Computed values

At the r²SCAN+D3(BJ) level, VMo3S7Se (Cm) shows a density of states within about 0.4 eV of the Fermi energy of 0.283 states/eV per atom. In experiments on unstrained Fe3PO7 (rhombohedral, non-centrosymmetric, R3m), the ordered moment is 4.3 μB (powder, for Fe). According to vdW-DF2, Fe3PO7 (R3m) (on the lattice of Ni3PO7) has a density of states within about 0.4 eV of the Fermi energy of 0.682 states/eV per atom, a near-EF spin polarization of -22.26 % and a largest atomic spin magnetic moment of 1.383 μ_B. At the DFT-PBEsol level, NbCo2 (P6_3/mmc) (-1.6% biaxial strain in the (0001) plane) shows a density of states within about 0.4 eV of the Fermi energy of 1.482 states/eV per atom, a near-EF spin polarization of -0.82 %, a largest atomic spin magnetic moment of 0.045 μ_B, a strain energy Es of 8.765 meV atom⁻¹ and an average in-plane stress (σxx + σyy)/2 (tensile > 0) of -7.547 GPa. According to DFT-r2SCAN, W5Ge3 (I4/mcm) (+3% shear strain between [100] and [001]) has a density of states within about 0.4 eV of the Fermi energy of 0.577 states/eV per atom, a strain energy Es of 3.361 meV atom⁻¹ and a shear stress σs of 2.383 GPa. At the DFT-r2SCAN level, ordered Hf1.5Ti2.5C2SO (Pm) (on the lattice of Hf3Zr5C4S2O2) shows a density of states within about 0.4 eV of the Fermi energy of 0.406 states/eV per atom. According to DFT-HSE06, Ti5SnSi2 (I4/mcm) has a density of states within about 0.4 eV of the Fermi energy of 0.824 states/eV per atom. At the SOGGA level, Hf3Ta2SbN6 (P3m1) shows a density of states within about 0.4 eV of the Fermi energy of 0.193 states/eV per atom. At the DFT-r2SCAN level, ZrTeSe (P1) (P1 order with 58% unlike pairs) shows a density of states within about 0.4 eV of the Fermi energy of 0.237 states/eV per atom. At the DFT-r2SCAN level, TaNi3Si2 (C2/m) shows a density of states within about 0.4 eV of the Fermi energy of 0.551 states/eV per atom. According to DFT-r2SCAN, Co4Pd5PtNi2 (P1) (P1 order with 35% unlike pairs) has a density of states within about 0.4 eV of the Fermi energy of 0.852 states/eV per atom, a near-EF spin polarization of -64.74 %, a largest atomic spin magnetic moment of 2.175 μ_B and a relative energy vs. the P1 ordering with 40% heteroatomic pairs of -1.871 meV atom⁻¹. According to DFT-PBEsol, Si2CP4 (Aea2) has a density of states within about 0.4 eV of the Fermi energy of 0.156 states/eV per atom. According to LDA+SOC, K3NiO2 (P4_2/mnm) has a density of states within about 0.4 eV of the Fermi energy of 0.483 states/eV per atom, a largest atomic spin magnetic moment of 0.740 μ_B and a max. abs. orbital moment on a single atom of 0.086 μ_B. At the DFT-PBEsol level, Ti6Al3C2N (P6_322) (+0.75% biaxial strain in the (0001) plane) shows a density of states within about 0.4 eV of the Fermi energy of 0.391 states/eV per atom, a strain energy Es of 1.351 meV atom⁻¹ and an average in-plane stress (σxx + σyy)/2 (tensile > 0) of 2.513 GPa. According to DFT-PBEsol, Mn4Pt2Pd2CoNi3 (I4mm) (on the lattice of Mn4Fe2Pd2CoNi3) has a density of states within about 0.4 eV of the Fermi energy of 1.108 states/eV per atom, a near-EF spin polarization of -2.38 % and a largest atomic spin magnetic moment of 3.517 μ_B. At the DFT-r2SCAN level, NbAg4 (C2/m) shows a density of states within about 0.4 eV of the Fermi energy of 0.741 states/eV per atom. Measurements on unstrained NpGa3 (Pm-3m) find an ordered moment of 1.5 μB (for Np, Mössbauer spectroscopy). According to PBEsol+SOC, NpGa3 (P4/mmm) (+2.25% uniaxial strain along [110]) (remark: not the ground state) has a density of states within about 0.4 eV of the Fermi energy of 1.528 states/eV per atom, a largest atomic spin magnetic moment of 3.046 μ_B and a max. abs. orbital moment on a single atom of 3.078 μ_B.